KTi9NbGa26O5 (I4mm) | r²SCAN | volume per atom: 14.8 Å^3/atom
CrNbN (P4/nmm) | r²SCAN | volume per atom: 11.3 Å^3/atom; vs expt.: volume 11.36 Å³/atom (diffraction)
rhombohedral UPtGe (R3m) | r²SCAN | volume per atom: 22.5 Å^3/atom; vs expt.: UPtGe (Imm2): volume 19.36 Å³/atom (diffraction)
Be4HfN4 (P2/c) | r²SCAN | volume per atom: 8.6 Å^3/atom
tetragonal ScHfTaO6 (P4_2nm) | HSE06 | volume per atom: 12.1 Å^3/atom
Hf12C8Sb8Te (R-3m) | r²SCAN | volume per atom: 20.6 Å^3/atom
rhombohedral ZnSn(BO3)2 (R-3) | r2SCAN+rVV10 | volume per atom: 9.6 Å^3/atom
orthorhombic RhGe2 (Cmcm) | r²SCAN | volume per atom: 16.4 Å^3/atom
trigonal Gd2IrO6 (P321) | r²SCAN | volume per atom: 13.9 Å^3/atom
rhombohedral CsZr3N4 (R-3m) | r2SCAN+rVV10 | volume per atom: 14.6 Å^3/atom
CsBa7Cu4(AsO4)7(SO4) (Pm) | r2SCAN+U | volume per atom: 17.5 Å^3/atom
Sr8O7(O2) (Pmma) | r²SCAN | volume per atom: 16.8 Å^3/atom